First-principles data

We ran DFT-PBEsol on NbYO4 in P2_1, No. 4 (ε_biax = -1.6% in the (100) plane) and found that its calculated VBM–CBM gap is 2.5 eV. Experiment gives unstrained NbYO4 (C2/c) a band gap of 4.1 eV (powder, absorption edge and luminescence excitation).
When Li2HfO3 in C2/m is calculated with HSE06@PBE, the calculated VBM–CBM gap is 6.0 eV.
We ran SCAN on Al3NiIrRu in P4mm, No. 99 and found that its calculated VBM–CBM gap is 0.0 eV.
When Zn3CdS2Te2 in Cmm2, No. 35 is calculated with DFT-PBEsol, the calculated VBM–CBM gap is 0.6 eV.
When Mg2SO in P4/mmm, No. 123 (ε_biax = -0.5% in the (001) plane) is calculated with HSE06@PBE, the calculated VBM–CBM gap is 4.7 eV.
We ran DFT-r2SCAN on AlYO3 in R-3c, No. 167 and found that its calculated VBM–CBM gap is 5.7 eV.
When TiHfS4 in P2/m, No. 10 is calculated with GW (G₀W₀@PBE) (remark: doubtful: the step to a band edge, which was taken from another method's bands, may not hold here), the calculated VBM–CBM gap is 1.0 eV.
We ran vdW-DF-C09 on B3AlP2As2 in Cm, No. 8 (remark: doubtful: the gap is so narrow that the bands may be crossed or inverted) and found that its calculated VBM–CBM gap is 0.1 eV.
When KAg2TaS4 in I-42m is calculated with DFT (LDA), the calculated VBM–CBM gap is 1.3 eV.
When Ti2ZrHfO8 in Cmm2, No. 35 is calculated with DFT-HSE06, the calculated VBM–CBM gap is 3.8 eV.
We ran HSE06@PBE on ZnMgO2 in P3m1, No. 156 and found that its calculated VBM–CBM gap is 3.6 eV. Measurements on ZnMgO2 (alloy, P63mc) find a band gap of 4.5 eV (film).
We ran RPBE on RuNiCuAl in P4mm and found that its calculated VBM–CBM gap is 0.0 eV.
When LiPdGa2 in Fm-3m (+2.4% biaxial strain in the (001) plane) is calculated with DFT-PBEsol, the calculated VBM–CBM gap is 0.0 eV.
When InGaSbAs in P3m1 is calculated with PBE+D3, the calculated VBM–CBM gap is 0.0 eV.
We ran SCAN on zinc blende BeS and found that its calculated VBM–CBM gap is 3.6 eV. When BeS (F-43m) is measured, the band gap is 5.5 eV.
When Mn3Fe9Co4 in Pmmm is calculated with DFT-PBE, the calculated VBM–CBM gap is 0.0 eV.
We ran DFT (LDA) on Pd in Fd-3m, No. 227 and found that its calculated VBM–CBM gap is 0.0 eV. In the lab, Pd (phase not stated) shows a band gap of 0 eV (a metal, no gap).
When a two-dimensional crystal of InSbSeTe2 is calculated with DFT-HSE06, the calculated VBM–CBM gap is 0.5 eV.
We ran TPSS on GaYN2 in R-3m, No. 166 (using the ScGaN2 cell parameters) and found that its calculated VBM–CBM gap is 1.2 eV.
We ran PW91 on SnSiO4 in Cmmm, No. 65 (ε_biax = -0.75% in the (010) plane) and found that its calculated VBM–CBM gap is 1.5 eV.
We ran rev-vdW-DF2 on ReMo3S8 in Imm2, No. 44 (ε_biax = +1% in the (010) plane) and found that its calculated VBM–CBM gap is 0.0 eV.
When rhombohedral TiBaO3 (ε_biax = +1% in the (0001) plane) is calculated with DFT-HSE06, the calculated VBM–CBM gap is 3.9 eV. Experimentally, unstrained TiBaO3 (tetragonal, P4mm) has a band gap of 3.3 eV.
We ran DFT (LDA) on TiZrPb2O6 in Pmm2, No. 25 (ε_biax = +1% in the (100) plane) and found that its calculated VBM–CBM gap is 2.2 eV.
We ran r²SCAN0 on SnBaO3 in Pm-3m, No. 221 (at a pressure of 8 GPa) and found that its calculated VBM–CBM gap is 4.4 eV. As measured, SnBaO3 (perovskite, Pm-3m) at ambient pressure has a band gap of 3.1 eV.